First-principles data

Ca1 H1 In1 Si1 [P3m1, trigonal], at the lattice parameters of CaInGeH by r2SCAN => calculated smallest direct gap 1.430 eV
ordered In0.25Al0.75Sb0.5As0.5 [Cm, monoclinic], under biaxial strain of +1.6% in the (010) plane, other dimensions fixed by r2SCAN+D4 => calculated smallest direct gap 0.249 eV
nickelous oxide [P4_2/mmc, tetragonal] by HSE06 => calculated smallest direct gap 2.307 eV [experimental value: NiO (R-3m): band gap = 4.0 eV (powder, O K-edge x-ray emission and absorption)]
In2AlGaTe6 [P1] by HSE06 => calculated smallest direct gap 1.486 eV, hole mass (harmonic mean over directions) 0.270 m_e
KScTe2 [P63/mmc] by HSEsol => calculated smallest direct gap 2.213 eV, hole mass (harmonic mean over directions) 0.325 m_e, shear modulus (Hill average) 20.64 GPa, Young's modulus (Hill average) 51.59 GPa, elastic constant C11 63.71 GPa, elastic constant C12 22.05 GPa
fergusonite LaNbO4 [C2/c], +1.6% uniaxial strain along [001], other dimensions held by r2SCAN => calculated smallest direct gap 4.375 eV [experimental value: unstrained LaNbO4 (monoclinic fergusonite, C2/c): band gap = 4.35 eV (powder, UV-vis diffuse reflectance)]
Cd1 In2 O6 Si1 [R3, rhombohedral] by B3LYP => calculated smallest direct gap 3.620 eV
lutetium orthoarsenate [P4/nbm, tetragonal] by ωB97X => calculated smallest direct gap 10.56 eV
ordered W0.25Mo0.75S2 [P-6m2, hexagonal], +2.25% shear deformation between [1-100] and [0001] by HSE06+D3(BJ) => calculated smallest direct gap 2.111 eV, energy relative to the unstrained cell 0.755 meV/atom, shear stress 0.626 GPa
Ag1 Cs2 H6 Rh1 [P-3m1, trigonal] by HSE06 => calculated smallest direct gap 3.685 eV
ordered In0.5Al0.5P0.5Sb0.5 [R3m, rhombohedral], uniaxially strained by +1.2% along [1-100] by PBEsol0 => calculated smallest direct gap 0.705 eV
Ga1 P4 Sb3 [P3m1, trigonal] by HSE06 => calculated smallest direct gap 1.214 eV, hole mass (harmonic mean over directions) 0.303 m_e
ordered Ga0.6Al0.4P0.6Sb0.4 [Imm2, orthorhombic], under biaxial strain of -3% in the (001) plane, other dimensions fixed by rev-vdW-DF2 (remark: doubtful: the gap is so narrow that the bands may be crossed or inverted) => calculated smallest direct gap 0.227 eV
ordered NaBa0.5Sr0.5P [P-4m2, tetragonal] by HSE06 => calculated smallest direct gap 2.027 eV
magnesium metavanadate [C2/m, monoclinic], -3.6% axial strain along [100] at fixed cross-section by mTASK (remark: doubtful: a label or description may not fit the structure that was computed) => calculated smallest direct gap 3.714 eV
beryllium monoxide [I4/m, tetragonal] by r2SCAN+D3(BJ) => calculated smallest direct gap 7.302 eV [experimental value: BeO (wurtzite, P63mc): band gap = 10.6 eV]